{"formula": "tetragonal YMn₂Si₂", "sg": "I4/mmm", "xc": "PBEsol+DMFT", "calculated band gap E_g [eV]": 0.00}
{"formula": "Na3Sr3Zn3Bi2As", "sg": "Imm2", "xc": "hybrid DFT (HSE06)", "calculated band gap E_g [eV]": 0.38}
{"formula": "orthorhombic ordered BaLaAs₀.₅P₀.₅", "sg": "Imma", "xc": "hybrid DFT (HSE06)", "calculated band gap E_g [eV]": 0.00}
{"formula": "hexagonal W₂GaC", "sg": "P6₃/mmc", "case": "at 3 GPa", "xc": "hybrid DFT (HSE06)", "calculated band gap E_g [eV]": 0.00}
{"formula": "LiO", "sg": "P42/mnm", "case": "at 10 GPa", "xc": "DD-RSH-CAM", "calculated band gap E_g [eV]": 8.88, "expt.": "LiO (P63/mmc) at ambient pressure: optical gap = 3.0 eV (powder, 295 K, UV/Vis diffuse reflectance)"}
{"formula": "Cu2CdSnSTe3", "sg": "Cm", "case": "at 0.5 GPa", "xc": "r2SCAN+SOC", "remark": "doubtful: the gap is so narrow that the bands may be crossed or inverted", "calculated band gap E_g [eV]": 0.11}
{"formula": "triclinic SbI₃Br₂Cl₆", "sg": "P1̄", "case": "at 6 GPa", "xc": "MS0", "calculated band gap E_g [eV]": 1.22}
{"formula": "Na2SnF6", "sg": "P-31m", "xc": "hybrid DFT (HSE06)", "calculated band gap E_g [eV]": 7.74}
{"formula": "rhombohedral AlSiTe", "sg": "R3̄m", "case": "+1.5% shear strain between [1-100] and [0001]", "xc": "DFT (LDA)", "calculated band gap E_g [eV]": 0.79}
{"formula": "triclinic AgCuVSO₃", "sg": "P1", "xc": "hybrid DFT (HSE06)", "calculated band gap E_g [eV]": 0.00}
{"formula": "monoclinic Au₃Ag₂", "sg": "C2/m", "case": "-2.4% biaxial strain in the (001) plane", "xc": "DFT (PBEsol)", "calculated band gap E_g [eV]": 0.00}
{"formula": "trigonal HfZr₂S₂Se₄", "sg": "P3m1", "xc": "HSE06+D3(BJ)", "calculated band gap E_g [eV]": 0.80}